{"compound": "Ga3GeCN3", "space_group": "Pm", "method": "DFT-r2SCAN", "lowest optical-branch frequency at the BZ center (negative for an imaginary mode) [cm-1]": 143.3, "average high-frequency dielectric constant": 5.922, "directionally averaged long-wavelength refractive index": 2.433}
{"compound": "hexagonal Cd1 Cs1 P1", "space_group": "P-6m2", "method": "DFT-HSE06", "E_form [eV atom⁻¹]": -0.36}
{"compound": "monoclinic Al1 In2 P1 Sb2", "space_group": "Cm", "method": "DFT (LDA)", "remark": "without LO-TO splitting", "highest phonon wavenumber at q = 0 (without LO–TO splitting) [cm-1]": 411}
{"compound": "Al4TeS3", "space_group": "Cm", "method": "r2SCAN+D3(BJ)", "Γ-point frequency of the computational cell's topmost phonon branch [cm-1]": 481.4, "energy of mixing ΔE_mix (reference states: AlTe and AlS, both in space group P-3m1) [meV/atom]": 46.30}
{"compound": "HfV2PtS8", "space_group": "C2/m", "system": "on the lattice of HfSn2PtS8", "method": "DFT-PBEsol", "density of states N(E) averaged over approximately E_F ± 0.4 eV [states/eV per atom]": 0.577, "spin polarization ratio near the Fermi energy [%]": 70.93, "maximum site-projected spin moment [μB]": 1.089}
{"compound": "cubic In1 La1 Sn1 Y1", "space_group": "F-43m", "method": "BEEF-vdW", "remark": "without LO-TO splitting", "highest phonon wavenumber at q = 0 (without LO–TO splitting) [cm-1]": 116}
{"compound": "rhombohedral Al1 Ba1 Cu2", "space_group": "R-3m", "method": "PET-MAD-S 1.6 (machine-learned potential)", "lowest optical-branch frequency at the BZ center (negative for an imaginary mode) [cm-1]": 52.00}
{"compound": "triclinic Al1 Ga2 In1 S4 Se2", "space_group": "P1", "system": "[010] axis strained uniaxially by +1.6%", "method": "DFT-r2SCAN", "remark": "without LO-TO splitting", "highest phonon wavenumber at q = 0 (without LO–TO splitting) [cm-1]": 430}
{"compound": "SeO3", "space_group": "Pnna", "method": "DFT-PBEsol", "average volume per atom [Å^3/atom]": 10.6, "expt.": "SeO3 (P-421c): volume = 15.32 Å³/atom (diffraction)"}
{"compound": "L12 Ni3Fe", "space_group": "Pm-3m", "method": "DFT-PBEsol", "net magnetic moment μ [Bohr magnetons per atom]": 1.18, "expt.": "saturation moment per atom = 1.2 μB (Cu3Au type, ordered, approximate)"}
{"compound": "tetragonal Ge1 Nb4 Sc4 Sn3", "space_group": "I4mm", "method": "AM05", "remark": "doubtful: it includes the strain energy of another functional's geometry", "energy of mixing ΔE_mix (reference states: ScNbGe and ScNbSn, both in space group P4/nmm) [meV/atom]": 13.91}
{"compound": "monoclinic Br1 Cl1 H2 O2 Pb1 Sr1", "space_group": "Cm", "method": "MACE-MPA-0+D3(BJ) (machine-learned potential)", "E_form [eV atom⁻¹]": -1.82}